In the lab, Sb2Se3 (Pnma) shows a volume of 27.09 Å³/atom (diffraction). PBE+D3 predicts that orthorhombic Sb2Se3 has an atomic volume of 26.4 Å^3/atom.